First-principles data

As measured, C24H12 (P21/c) has a volume of 9.85 Å³/atom (diffraction). Calculations on coronene (C24H12) with r2SCAN+rVV10 yield a mean atomic volume of 9.4 A^3/atom.